Simulation summary

When manganese iron boride (MnFeB$_2$) (#38) is calculated with GGA-PBEsol, the electrical resistivity along the a axis at 300 K is 15 micro-ohm cm, the electrical resistivity along the b axis at 300 K is 28 micro-ohm cm and the electrical resistivity along the c axis at 300 K is 28 micro-ohm cm. When L1₀-ordered AgAu is calculated with r²SCAN, the electrical resistivity along the a axis at 300 K is 2.5 micro-ohm cm and the electrical resistivity along the c axis at 300 K is 3.0 micro-ohm cm. We ran r²SCAN on WMo (Cmmm) and found that its electrical resistivity along the a axis at 300 K is 5.4 micro-ohm cm, its electrical resistivity along the b axis at 300 K is 5.3 micro-ohm cm and its electrical resistivity along the c axis at 300 K is 5.3 micro-ohm cm. We ran PBEsol with spin–orbit coupling on tantalum antimonide (Ta$_5$Sb$_4$) (#87) and found that its electrical resistivity along the a axis at 300 K is 62 micro-ohm cm and its electrical resistivity along the c axis at 300 K is 40 micro-ohm cm. We ran r²SCAN on strontium rhodium arsenide (SrRh$_4$As$_2$) (#136) and found that its electrical resistivity along the a axis at 300 K is 50 micro-ohm cm and its electrical resistivity along the c axis at 300 K is 13 micro-ohm cm. When OsB2 (P63/mmc) is calculated with PBEsol with spin–orbit coupling, the electrical resistivity along the a axis at 300 K is 64 micro-ohm cm and the electrical resistivity along the c axis at 300 K is 32 micro-ohm cm. In experiments on OsB2 (orthorhombic, Pmmn), the resistivity is 36 μΩ cm (ceramic, 300 K, four-probe ac resistivity). We ran r²SCAN on TiCu$_3$ intermetallic (#59) and found that its electrical resistivity along the a axis at 300 K is 34 micro-ohm cm, its electrical resistivity along the b axis at 300 K is 19 micro-ohm cm and its electrical resistivity along the c axis at 300 K is 42 micro-ohm cm. When lanthanum platinum germanide (LaPtGe$_2$) (#63) is calculated with PBEsol with spin–orbit coupling, the electrical resistivity along the a axis at 300 K is 27 micro-ohm cm, the electrical resistivity along the b axis at 300 K is 80 micro-ohm cm and the electrical resistivity along the c axis at 300 K is 31 micro-ohm cm. We ran r²SCAN on Zr$_9$O$_2$N$_4$ (#165) and found that its electrical resistivity along the a axis at 300 K is 75 micro-ohm cm and its electrical resistivity along the c axis at 300 K is 48 micro-ohm cm. When RuSn2 (I4/mcm) is calculated with r²SCAN, the electrical resistivity along the a axis at 300 K is 16 micro-ohm cm and the electrical resistivity along the c axis at 300 K is 31 micro-ohm cm. We ran r²SCAN on HfZnGaAl intermetallic (#47) and found that its electrical resistivity along the a axis at 300 K is 6.6 micro-ohm cm, its electrical resistivity along the b axis at 300 K is 7.5 micro-ohm cm and its electrical resistivity along the c axis at 300 K is 7.1 micro-ohm cm. When Sc2GaN (R-3m) is calculated with r²SCAN, the electrical resistivity along the a axis at 300 K is 27 micro-ohm cm and the electrical resistivity along the c axis at 300 K is 45 micro-ohm cm. When FePd$_3$Pt$_2$ intermetallic (#65) is calculated with GGA-PBEsol, the electrical resistivity along the a axis at 300 K is 5.7 micro-ohm cm, the electrical resistivity along the b axis at 300 K is 8.3 micro-ohm cm and the electrical resistivity along the c axis at 300 K is 8.0 micro-ohm cm. When Ca3Ni3Si2 (Pnma) is calculated with GGA-PBEsol, the electrical resistivity along the a axis at 300 K is 68 micro-ohm cm, the electrical resistivity along the b axis at 300 K is 25 micro-ohm cm and the electrical resistivity along the c axis at 300 K is 160 micro-ohm cm. We ran PBEsol with spin–orbit coupling on Hf$_2$AlN MAX phase (#194) and found that its electrical resistivity along the a axis at 300 K is 18 micro-ohm cm and its electrical resistivity along the c axis at 300 K is 25 micro-ohm cm. We ran r²SCAN on Hf$_4$BiAsP$_2$ (#187) and found that its electrical resistivity along the a axis at 300 K is 30 micro-ohm cm and its electrical resistivity along the c axis at 300 K is 58 micro-ohm cm. We ran r²SCAN on Mg$_3$PdAg$_2$ intermetallic (#123) and found that its electrical resistivity along the a axis at 300 K is 4.2 micro-ohm cm and its electrical resistivity along the c axis at 300 K is 5.0 micro-ohm cm. We ran r²SCAN on strontium nitride (Sr$_2$N) (#166) and found that its electrical resistivity along the a axis at 300 K is 5.8 micro-ohm cm and its electrical resistivity along the c axis at 300 K is 94 micro-ohm cm. We ran r²SCAN on π-Mg$_3$FeAl$_9$Si$_5$ and found that its electrical resistivity along the a axis at 300 K is 47 micro-ohm cm and its electrical resistivity along the c axis at 300 K is 56 micro-ohm cm. When TbPtSn intermetallic (#62) is calculated with r²SCAN, the electrical resistivity along the a axis at 300 K is 61 micro-ohm cm, the electrical resistivity along the b axis at 300 K is 25 micro-ohm cm and the electrical resistivity along the c axis at 300 K is 46 micro-ohm cm. When ThRhGa (P-62m) is calculated with PBEsol with spin–orbit coupling, the electrical resistivity along the a axis at 300 K is 58 micro-ohm cm and the electrical resistivity along the c axis at 300 K is 31 micro-ohm cm. We ran PBEsol with spin–orbit coupling on LaOsGe3 (I4mm) and found that its electrical resistivity along the a axis at 300 K is 42 micro-ohm cm and its electrical resistivity along the c axis at 300 K is 23 micro-ohm cm. We ran GGA-PBEsol on MnCoAl$_2$ intermetallic (#123) and found that its electrical resistivity along the a axis at 300 K is 10 micro-ohm cm and its electrical resistivity along the c axis at 300 K is 9.1 micro-ohm cm. We ran r²SCAN on TiNiIr intermetallic (#194) and found that its electrical resistivity along the a axis at 300 K is 28 micro-ohm cm and its electrical resistivity along the c axis at 300 K is 20 micro-ohm cm.